We ran r2SCAN+rVV10 on Cs2PbClF3 (I4mm) and found that its volume is 27.5 Å³/atom.
We ran r2SCAN+rVV10 on AgCl (P6_3/mmc) and found that its volume is 21.0 Å³/atom. Experiment gives AgCl (Fm-3m) a volume of 21.33 Å³/atom (diffraction).
We ran DFT (r2SCAN) on PdTl2 (I4/mcm) and found that its volume is 22.7 Å³/atom. As measured, it has a volume of 21.58 Å³/atom (diffraction).
When Tl2FeGaS4 (C2) is calculated with r2SCAN+rVV10, the volume is 23.7 Å³/atom.
We ran DFT (r2SCAN) on LaRhN (P4_2/mmc) and found that its volume is 18.0 Å³/atom.
We ran r2SCAN+rVV10 on RbRuAs (P4/nmm) and found that its volume is 31.5 Å³/atom.
We ran DFT (r2SCAN) on Sr3Ir4Ge4 (I-43m) and found that its volume is 20.8 Å³/atom.
We ran DFT (r2SCAN) on Tl2Bi2MgTe5 (P3m1) and found that its volume is 35.6 Å³/atom.
We ran DFT (r2SCAN) on LiGa2Al (P4/mmm) and found that its volume is 15.7 Å³/atom.
We ran r2SCAN+rVV10 on AgLuS2 (P3m1) and found that its volume is 22.1 Å³/atom.
We ran DFT (r2SCAN) on Mg5Rh8As3 (Pm-3m) and found that its volume is 14.2 Å³/atom.
We ran DFT (r2SCAN) on LuRh3Be2 (P6/mmm) and found that its volume is 13.8 Å³/atom.
When Tl3(HSeO3)(SeO4)·2H2O (P1) is calculated with r2SCAN+rVV10, the volume is 14.3 Å³/atom.
When KSnGeH (P3m1) is calculated with hybrid DFT (HSE06), the volume is 25.4 Å³/atom.
We ran DFT (r2SCAN) on Cs2ZrSCl4 (P4/mmm) and found that its volume is 35.1 Å³/atom.
When CsPd3PbSe2 (R-3m) is calculated with DFT (r2SCAN), the volume is 29.4 Å³/atom.
When PaSe (P-6m2) is calculated with DFT (r2SCAN), the volume is 25.0 Å³/atom.
When HgBe2S3 (Cmc2_1) is calculated with hybrid DFT (HSE06), the volume is 17.3 Å³/atom.
We ran DFT (r2SCAN) on Li2PdAg2 (I4/mmm) and found that its volume is 14.7 Å³/atom.
We ran r2SCAN+rVV10 on CdSb8As (R3m) and found that its volume is 28.7 Å³/atom.
When Li2CeBr4Cl2 (C2/m) is calculated with r2SCAN+rVV10, the volume is 27.2 Å³/atom.
We ran r2SCANh on HoCuSnCl6 (R3) and found that its volume is 27.9 Å³/atom.
When Li3CuSi (P-6m2) is calculated with r2SCAN+rVV10, the volume is 16.0 Å³/atom.
We ran r2SCAN+rVV10 on CaLaFe4B4 (P4/mmm) and found that its volume is 13.2 Å³/atom.
We ran r2SCAN+D4 on TaIBr3 (Immm) and found that its volume is 31.9 Å³/atom.
When WTeO6 (P2_1/c) is calculated with DFT (r2SCAN), the volume is 12.3 Å³/atom.
When YbZnSi (P6_3/mmc) is calculated with DFT (r2SCAN), the volume is 19.4 Å³/atom.
We ran DFT-PBEsol on Na7CdBC57 (P1) and found that its volume is 11.3 Å³/atom.
When Sr2SF2 (P-3m1) is calculated with DFT (r2SCAN), the volume is 20.7 Å³/atom.
When Sc2IrIn (P4/mmm) is calculated with DFT (r2SCAN), the volume is 19.6 Å³/atom.
When Nb10O23I4 (Cmm2) is calculated with r2SCAN+rVV10, the volume is 16.3 Å³/atom.
When PtP2O7 (P2_1/c) is calculated with DFT (r2SCAN), the volume is 12.2 Å³/atom. When PtP2O7 (P21/c) is measured, the volume is 12.11 Å³/atom (diffraction).